Calculations on Ni6RhCo (P4/mmm) with MACE-MPA-0 (machine-learned potential) (remark: without LO-TO splitting) yield a highest-frequency Γ mode without LO–TO splitting of 252 cm-1. Calculations on Au2CuSn (Fm-3m) (at 6 GPa) with r2SCAN meta-GGA (remark: without LO-TO splitting) yield a highest-frequency Γ mode without LO–TO splitting of 137 cm-1. With HSE06 hybrid DFT, we obtain for Co2AgSb4 (R-3m) (remark: without LO-TO splitting) a highest-frequency Γ mode without LO–TO splitting of 226 cm-1. Calculations on ZrAgAl (P-62m) with HSE06 hybrid DFT (remark: without LO-TO splitting) yield a highest-frequency Γ mode without LO–TO splitting of 318 cm-1. With DFT (PBEsol), we obtain for TiV5C4 (P4/m) (remark: without LO-TO splitting) a highest-frequency Γ mode without LO–TO splitting of 625 cm-1. Calculations on V3W2 (C2/m) with DFT (PBEsol) (remark: without LO-TO splitting) yield a highest-frequency Γ mode without LO–TO splitting of 291 cm-1. With GFN1-xTB (tight binding), we obtain for Ir7Sn (Fm-3m) (remark: without LO-TO splitting) a highest-frequency Γ mode without LO–TO splitting of 191 cm-1. Calculations on Ag2TcFCl5 (I4mm) with DFT (PBEsol) (remark: without LO-TO splitting) yield a highest-frequency Γ mode without LO–TO splitting of 604 cm-1. With DFT (PBEsol), we obtain for ZnIn2PbAs4 (I-42m) (remark: without LO-TO splitting) a highest-frequency Γ mode without LO–TO splitting of 226 cm-1. Calculations on NaCaCoH6 (F-43m) with DFT (PBEsol) (remark: without LO-TO splitting) yield a highest-frequency Γ mode without LO–TO splitting of 1876 cm-1. With SevenNet-l3i5 (machine-learned potential), we obtain for Mn5S6 (P-31c) (remark: not the ground state; without LO-TO splitting) a highest-frequency Γ mode without LO–TO splitting of 298 cm-1. With SevenNet-l3i5 (machine-learned potential), we obtain for MnPt2PdCo2 (P4mm) (remark: without LO-TO splitting) a highest-frequency Γ mode without LO–TO splitting of 335 cm-1. With PET-OMat-S (machine-learned potential), we obtain for Re3Pt12Ni (P4/mmm) (remark: without LO-TO splitting) a highest-frequency Γ mode without LO–TO splitting of 184 cm-1. With r2SCAN meta-GGA, we obtain for Ba2HfTaO6 (P4/mmm) (remark: without LO-TO splitting) a highest-frequency Γ mode without LO–TO splitting of 731 cm-1. Calculations on TaPt7 (Fm-3m) with PET-MAD-S 1.6 (machine-learned potential) (remark: without LO-TO splitting) yield a highest-frequency Γ mode without LO–TO splitting of 185 cm-1. With DFT (PBEsol), we obtain for HfV3SiC2 (Cmcm) (remark: without LO-TO splitting) a highest-frequency Γ mode without LO–TO splitting of 688 cm-1. With PET-MAD-S 1.6 (machine-learned potential), we obtain for Y2Ga2Ti2N (I4/mmm) (remark: without LO-TO splitting) a highest-frequency Γ mode without LO–TO splitting of 649 cm-1. Calculations on ZnAlInS2Te2 (C2) with PET-MAD-S 1.6 (machine-learned potential) (remark: without LO-TO splitting) yield a highest-frequency Γ mode without LO–TO splitting of 425 cm-1. Calculations on Hf2Fe3Ni4 (C2/m) with PET-OMat-S (machine-learned potential) (remark: without LO-TO splitting) yield a highest-frequency Γ mode without LO–TO splitting of 348 cm-1. With SevenNet-0 (machine-learned potential), we obtain for TiAsO4F (C2/m) (remark: without LO-TO splitting) a highest-frequency Γ mode without LO–TO splitting of 939 cm-1. Calculations on Pd5Zn4Al (P4/mmm) with PET-OMAD-S (machine-learned potential) (remark: without LO-TO splitting) yield a highest-frequency Γ mode without LO–TO splitting of 297 cm-1. With HSEsol, we obtain for SrCuIn3 (I4mm) (remark: without LO-TO splitting) a highest-frequency Γ mode without LO–TO splitting of 188 cm-1. With PET-OMat-S (machine-learned potential), we obtain for Co2Ag2Cu3 (R3m) (remark: without LO-TO splitting) a highest-frequency Γ mode without LO–TO splitting of 256 cm-1. With DFT (PBEsol), we obtain for Hf5MoRu4 (P4/mmm) (remark: without LO-TO splitting) a highest-frequency Γ mode without LO–TO splitting of 220 cm-1. Calculations on Li6Pb4TaNbN8 (C2) with PET-MAD-S 1.6 (machine-learned potential) (remark: without LO-TO splitting) yield a highest-frequency Γ mode without LO–TO splitting of 837 cm-1. Calculations on Li2MgCdSb2 (P-4m2) with MACE-MPA-0+D3(BJ) (machine-learned potential) (remark: without LO-TO splitting) yield a highest-frequency Γ mode without LO–TO splitting of 312 cm-1. Calculations on C11H7AuIN (P-1) (at 8 GPa) with r2SCAN+D3(BJ) (remark: without LO-TO splitting) yield a highest-frequency Γ mode without LO–TO splitting of 3284 cm-1. Measurements on unstrained Si (Fd-3m) find a highest zone-centre phonon of 520.9 cm⁻¹ (Raman). Calculations on Si (C2/m) (+3.6% biaxial strain in the (010) plane, other dimensions held) with DFT (PBEsol) (remark: without LO-TO splitting) yield a highest-frequency Γ mode without LO–TO splitting of 490 cm-1. Calculations on Rh2AuGe (Fm-3m) with PBEsol+SOC (remark: without LO-TO splitting) yield a highest-frequency Γ mode without LO–TO splitting of 191 cm-1. With HSE06 hybrid DFT, we obtain for CdMoIr2 (P4/mmm) (remark: without LO-TO splitting) a highest-frequency Γ mode without LO–TO splitting of 260 cm-1. With MACE-MPA-0 (machine-learned potential), we obtain for Be4OsGe (F-43m) (remark: without LO-TO splitting) a highest-frequency Γ mode without LO–TO splitting of 632 cm-1. With r2SCAN meta-GGA, we obtain for In2Pb (Fm-3m) (remark: without LO-TO splitting) a highest-frequency Γ mode without LO–TO splitting of 85 cm-1.